Computed values

r²SCAN gives monoclinic AlIBr2 (space group Cm) (temperature: 300, carriers: holes, doping: 19) a μ_h (AMSET, 300 K, second-best axis) of 19 cm2/V·s, a ratio of POP to total scattering rate for holes in the pristine crystal at T = 300 K of 89 %, a μ_h (p = 10¹⁹ cm⁻³, 300 K, AMSET) of 14 cm2/V·s, a hole conductivity σ_p from AMSET (10¹⁹ holes/cm³, 300 K) of 22 S/cm, a valence-band deformation potential of 2.0 eV and a high-frequency dielectric constant used as input to AMSET of 3.9.

r2SCAN+rVV10 gives delafossite CoPdO2 (space group R-3m) a photon-energy span of the optically clear window above the lowest-lying plasmon mode of 0.00 eV and a quasi-static Q_LSPR (−ε_1/ε_2) at 633 nm of 0.00.

r2SCAN+rVV10 gives portlandite (Ca(OH)2) a volume per atom of 10 Å^3/atom. When it is measured, the volume is 10.96 Å³/atom (diffraction).

r²SCAN predicts that monoclinic rubidium actinium tin oxide (RbAcSn2O6) (space group Cm) has a volume per atom of 14 Å^3/atom.

r2SCAN, static, by perturbation theory gives cubic thallium tantalum selenide (Tl3TaSe4) (space group I-43m) a static powder d_eff of 11.12 pm/V and a maximum static SHG coefficient for parallel polarizations of 15.20 pm/V.

r2SCAN+rVV10 predicts that LaGe (space group Pnma) has a volume per atom of 27 Å^3/atom. Experiment gives LaGe (Cmcm) a volume of 26.46 Å³/atom (diffraction).

r²SCAN predicts that monoclinic CaBeB2O5 (space group P21/c) has a formation energy from the elements of -2.9 eV per atom.

r²SCAN predicts that orthorhombic Hf-Pd-Au compound HfPdAu2 (space group Pmmn) has a magnetic moment of 0.0 μB per atom.

r²SCAN gives DyScCuAg3 (space group P4mm) (remark: 4f moments left out) a magnetic moment of 0.0 μB per atom.

r2SCAN+D4 predicts that orthorhombic RhPo3 (space group Pnma) has a D_calc of 10.27 g/cm3, an E_hull (compound itself excluded from the hull) of 34 meV/atom and a DOS at the Fermi level of 0.43 per eV per atom.

r2SCAN+rVV10 gives RbAuSe (space group Cmcm) a static dielectric constant ε_0 of 7.

r²SCAN gives rhombohedral potassium tin fluoride (KSnF3) (space group R3c) a formation energy from the elements of -2.7 eV per atom.